| Crystal | Symmetry | System | Functional | Remark | Result | expt. |
|---|---|---|---|---|---|---|
| ordered Mg1.5Cd0.5Cu | P4/mmm, #123 | - | DFT (r2SCAN) | - | E_f -0.1 eV/atom | - |
| K2YO6Br | Fm-3m | - | BLYP | - | G_VRH 67.47 GPa; Young's modulus (Voigt–Reuss–Hill average) 164.9 GPa; elastic tensor component C11 201.8 GPa; elastic tensor component C12 47.23 GPa; elastic tensor component C44 61.62 GPa; Hill-averaged Poisson ratio 0.222 | - |
| Te2P2Se | R-3m, #166 | lattice parameters set to Te2As2Se values | r²SCANh | - | calculated lowest direct bandgap 0.997 eV | - |
| beta-ErH2 | - | +2% biaxial strain parallel to (110) | LDA+U | - | net spin moment 0.9 Bohr magnetons per atom | - |
| ordered Mg0.5Zn0.5S0.75Te0.25 | R3m, #160 | - | DFT (r2SCAN) | - | m_h* (harmonic average over directions) 0.433 m0 | - |
| WPtCd | P4/nmm, #129 | - | hybrid DFT (HSE06) | - | density of states within about 0.2 eV of the Fermi energy 0.344 states/eV per atom | - |
| ordered Mg0.2Hg0.8S0.8Se0.2 | R3m, #160 | +1.6% biaxial strain parallel to (0001) | hybrid DFT (HSE06) | - | calculated lowest direct bandgap 0.728 eV; ΔE vs. the undeformed cell 4.103 meV/atom; average of the two in-plane principal stresses (tension taken as positive) 1.569 GPa | - |
| SrSnO3 | Cmcm, #63 | - | DFT (r2SCAN) | without LO-TO splitting | ω_max(Γ) 679 cm-1 | - |
| ordered Y2Hf0.5Zr0.5N3 | C2/m, #12 | -3.6% biaxial strain parallel to (001), zero out-of-plane strain | DFT (r2SCAN) | without LO-TO splitting | ω_max(Γ) 626 cm-1 | - |
| GaNbO4 | C2/m, #12 | - | DFT (PBEsol) | - | volume per atom 12 Å^3/atom | GaNbO4 (C2): volume = 12.59 Å³/atom (diffraction) |
| Pb4Ta2O9 | P63/m, #176 | - | DFT (PBEsol) | doubtful | m_h* (harmonic average over directions) 1.474 m0 | - |
| Zr2Ti2PbSb | I4mm, #107 | - | WC | - | density of states within about 0.2 eV of the Fermi energy 0.882 states/eV per atom | - |